First-principles data

Within DFT-PBE, CoNi3Si8 [P4/mmm] (+1% biaxial strain in the (001) plane) is found to have a cell parameter a of 3.872 Å, a c lattice constant of 10.65 Å, a density of 4.780 g/cm^3, an average nearest-neighbor distance ⟨d_NN⟩ of 2.336 Å, a shortest Co nearest-neighbour distance of 2.333 Å and a longest Co bond length in the first coordination shell of 2.333 Å.
Within DFT-PBE, Mn3AlC [Pm-3m] (no spin) is found to have a DOS near E_F (about ±0.4 eV) of 1.582 states/eV per atom and an energy referenced to the solution from a ferromagnetic initial guess of 154.6 meV per Mn atom.
tetragonal LuPt₂Si₂ [I4/mmm] was studied in DFT-PBEsol, where its DOS near E_F (about ±0.2 eV) equals 0.557 states/eV per atom.
Within DFT-PBEsol, NbP [I41md] (-1% biaxial strain in the (001) plane) is found to have a calculated band-gap energy of 0.0 eV. Experiment gives unstrained NbP (I41md) a band gap of 0 eV (a metal, no gap).
monoclinic Ga₂Al₅As₇ [C2] was studied in GFN1-xTB (tight binding), where its atomic volume equals 22 Å³ per atom.
orthorhombic CrO₃ [Ama2] ((001) plane strained biaxially by -2.4%) was studied in r2SCAN+rVV10, where its atomic volume equals 13 Å³ per atom. Experimentally, unstrained CrO3 (Ama2) has a volume of 14.71 Å³/atom (diffraction).
Within GW (G0W0@PBE), cubic TiNiSi [F4̄3m] (+1.6% [111] uniaxial strain, lateral dimensions fixed) is found to have a calculated band-gap energy of 1.1 eV.
rhombohedral BiFeO3 [R3c] (at 10 GPa) was studied in mBJ, where its net spin moment equals 0.0 μ_B/atom. In the lab, BiFeO3 (perovskite) shows a saturation moment per atom of 0.01 μB (in a saturating field, 5 K, weak ferromagnetism of canted antiferromagnet, epitaxial film, SQUID magnetometry).